{"formula": "SnSi2O6", "sg": "C222", "case": "C222 order with 33% unlike pairs", "xc": "SCAN", "remark": "doubtful: it includes the strain energy of another functional's geometry", "energy relative to the C222 ordering with 67% unlike pairs [meV/atom]": 20.11}
{"formula": "AuMgSn2", "sg": "Cmcm", "xc": "r2SCAN", "formation energy from the elements [eV atom⁻¹]": -0.10}
{"formula": "Al2Au2SeTe3", "sg": "C2", "xc": "HSE06", "calculated lowest direct bandgap [eV]": 1.150}
{"formula": "tetragonal O4PbW", "case": "+1% [001] uniaxial strain", "xc": "PBEsol", "hole effective mass mh* harmonically averaged over directions [m0]": 1.423, "strain energy [meV/atom]": 0.213, "uniaxial tensile stress (negative in compression) [GPa]": 0.641}
{"formula": "HgCu5", "sg": "P-62m", "xc": "BLYP", "average volume per atom [Å³/atom]": 13.9}
{"formula": "KP6", "sg": "Pm-3m", "xc": "HSE06", "remark": "doubtful", "near-Fermi-level density of states (DOS, window half-width ≈ 0.2 eV) [states/eV per atom]": 0.182}
{"formula": "cubic Mg2Si", "case": "+0.8% [111] uniaxial strain", "xc": "PBEsol+D3(BJ)", "strain energy [meV/atom]": 0.967, "uniaxial tensile stress (negative in compression) [GPa]": 0.912}
{"formula": "WMo2Se4Te2", "sg": "P3m1", "case": "+3.6% uniaxial strain along [11-20], other dimensions held", "xc": "r2SCAN+D3(BJ)", "average electron effective mass [m0]": 0.64}
{"formula": "Mn2Fe3Ni3", "sg": "R-3m", "xc": "PET-OMat-S (machine-learned potential)", "formation energy from the elements [eV atom⁻¹]": 0.03}
{"formula": "C8H6Br4", "sg": "P-1", "case": "at 8 GPa", "xc": "DD-RSH-CAM+SOC", "calculated band-gap energy [eV]": 4.42}
{"formula": "F5In2OW", "sg": "I4mm", "case": "at 6 GPa", "xc": "r2SCAN+rVV10", "calculated band-gap energy [eV]": 0.00}
{"formula": "Cu2MnGeS2Te2", "sg": "C2", "xc": "SevenNet-l3i5 (machine-learned potential)", "lowest zone-center optical phonon frequency (negative if imaginary) [cm-1]": 55.83}
{"formula": "Sn4V", "sg": "I-42m", "case": "[100] axis strained by +2%, remaining dimensions unchanged", "xc": "r2SCAN", "remark": "doubtful", "maximum atom-resolved spin moment [μ_B]": 1.987}
{"formula": "RuAsS", "sg": "P21", "case": "on the lattice of RuAsSe", "xc": "PBEsol", "average electron effective mass [m0]": 0.86}
{"formula": "Ba2CaSe3", "sg": "P-3m1", "case": "on the lattice of Ba2CaS3", "xc": "PBEsol", "arithmetic mean of the Voigt and Reuss shear moduli [GPa]": 29.54, "Young's modulus (Voigt–Reuss–Hill average) [GPa]": 77.40, "elastic modulus C11 [GPa]": 103.0, "elastic modulus C12 [GPa]": 39.67, "elastic modulus C13 [GPa]": 58.24}
{"formula": "GaPt2Pu2", "sg": "P4/mbm", "xc": "PBEsol", "remark": "not the ground state", "lowest zone-center optical phonon frequency (negative if imaginary) [cm-1]": 37.64}
{"formula": "Ac2LiOsSe6", "sg": "Fm-3m", "xc": "HSE06", "calculated band-gap energy [eV]": 0.00}
{"formula": "Co7Mo6 mu phase", "case": "+2.4% [0001] uniaxial strain", "xc": "EAM (force field)", "average volume per atom [Å³/atom]": 13.8, "experiment": "unstrained Co7Mo6 (R-3m): volume = 12.90 Å³/atom (diffraction)"}
{"formula": "MnFe3Pd3Ni", "sg": "Pmm2", "case": "+1.6% biaxial strain in the (001) plane", "xc": "PBEsol", "average volume per atom [Å³/atom]": 13.1}
{"formula": "Ag3NaS2Se2Zr", "sg": "Cmm2", "xc": "TASK", "calculated lowest direct bandgap [eV]": 2.994}
{"formula": "Al5As2PSb2", "sg": "I-4m2", "case": "same cell size and shape as Ga5PAs2Sb2", "xc": "M11-L", "hole effective mass mh* harmonically averaged over directions [m0]": 0.345}
{"formula": "Sc4AsTeSeS", "sg": "Imma", "case": "Imma order with 50% unlike pairs", "xc": "HSE06", "near-Fermi-level density of states (DOS, window half-width ≈ 0.4 eV) [states/eV per atom]": 0.365}
{"formula": "GaS8Sn4", "sg": "F-43m", "xc": "HSE06", "formation energy from the elements [eV atom⁻¹]": -0.34}
{"formula": "Ni3Sb2", "sg": "Ibam", "case": "-1% (001) biaxial strain", "xc": "HISS", "near-Fermi-level density of states (DOS, window half-width ≈ 0.2 eV) [states/eV per atom]": 0.306, "strain energy [meV/atom]": 1.807, "⟨σ∥⟩ (tension positive) [GPa]": -2.120}